DFT results

According to RPBE, rhombohedral ZnIn2S4 (compare: structure) has a V0 (RPBE) of 31.22 Å^3/atom and an energy of formation E_f at the RPBE level of -0.548 eV atom⁻¹. Measurements on it find a volume of 22.65 Å³/atom (diffraction).
According to r2SCAN+rVV10, triclinic MgNiSb2F16 [No. 2] has a mass per unit volume of 4.00 g/cm3, an energy relative to competing phases of 25 meV/atom and a cohesive energy per atom of 3.80 eV atom⁻¹.
At the PBE level, orthorhombic Lu2YON2 [No. 71] shows a ΔEf of -2.15 eV atom⁻¹.
According to r2SCAN, the (101) facet of tetragonal strontium nickel silicide (SrNi2Si2) [No. 139] (spin polarization neglected) (remark: perhaps lowered by a distortion) has a surface energy of 1.09 J/m2.